Calculated properties

r²SCAN gives NaFe(SeO3)2 in P-3m1 a computed energy band gap of 1.59 eV. r2SCANh gives MnFe2TiO6 in R3 a computed energy band gap of 1.64 eV. r²SCAN predicts that tetragonal Rh2AlO6 in #136 has a computed energy band gap of 0.00 eV. HSE06 gives orthorhombic Ga2Ca2O5 in #61 a computed energy band gap of 4.91 eV. r²SCAN gives rhombohedral AlBe8CoFeSi in #160 a computed energy band gap of 0.80 eV. HSE06 gives trigonal Be2ZnTe3 in #156 a computed energy band gap of 2.54 eV. HSE06 predicts that α-HgI2 in #137 has a computed energy band gap of 2.05 eV. In the lab, it shows a band gap of 2.13 eV (tetragonal, 300 K, direct). HSE06+D3 gives rhombohedral HfAlTe3 in #148 a computed energy band gap of 0.63 eV. HSE06 predicts that monoclinic PtZn2O4 in #13 has a computed energy band gap of 2.95 eV. DD-r2SCANH with spin-orbit coupling predicts that monoclinic Al2ZnSiN4 in #4 has a computed energy band gap of 5.84 eV. HSE06 gives Zn2SnSiAs4 in I-4 a computed energy band gap of 1.37 eV. r²SCAN predicts that tetragonal Al2MoNb4Ti in #115 has a computed energy band gap of 0.00 eV. G0W0 with spin-orbit coupling gives trigonal W2SiS6 in #164 a computed energy band gap of 1.25 eV. HSE06 predicts that monoclinic RuTiP4 in #10 has a computed energy band gap of 0.00 eV. PBEsol gives Ta2ZnC in P63/mmc a computed energy band gap of 0.00 eV. HSE06 predicts that tetragonal Os2CaO6 in #136 has a computed energy band gap of 1.46 eV. r2SCAN+rVV10 predicts that trigonal Cu4Pr3Ba in #156 (remark: 4f levels left out) has a computed energy band gap of 0.00 eV. HSE06 gives orthorhombic WS2 in #58 a computed energy band gap of 0.00 eV. Measurements on WS2 (2H, P63/mmc) find a band gap of 1.35 eV. HSE06 predicts that ReSeS in C2/c has a computed energy band gap of 1.86 eV. In the lab, ReSeS (alloy, P-1) shows an optical gap of 1.39 eV (exciton peak in optical absorption). HSE06 predicts that tetragonal HgGe5Si2As2 in #119 has a computed energy band gap of 0.00 eV. r2SCAN+U predicts that rhombohedral Ni3CaO7 in #148 has a computed energy band gap of 1.38 eV. HSE06 gives TiWRu4ZnSn in P4/mmm a computed energy band gap of 0.00 eV. HSE06 gives trigonal SrGe8O2 in #164 a computed energy band gap of 0.78 eV. r²SCAN predicts that Sc2IrO6 in P42/mnm has a computed energy band gap of 0.34 eV. HSE06 predicts that monoclinic OsRu3Mg4B16 in #6 has a computed energy band gap of 0.00 eV. HSE06 predicts that tetragonal Ga2AgAsS2 in #115 has a computed energy band gap of 1.26 eV. r2SCANh predicts that hexagonal Nb3AlO6 in #182 has a computed energy band gap of 2.09 eV. HSE06 gives Sb2S5 in P21 a computed energy band gap of 1.63 eV. HSE06 predicts that monoclinic NO3CBF4 in #11 has a computed energy band gap of 3.93 eV. HSE06 predicts that rhombohedral Ag6TeO12 in #148 has a computed energy band gap of 1.10 eV. r²SCAN gives orthorhombic CrZrNdB6 in #55 (remark: 4f levels left out) a computed energy band gap of 0.00 eV. r2SCAN+U gives monoclinic GaCaF5 in #15 (spin polarisation off) a computed energy band gap of 6.97 eV.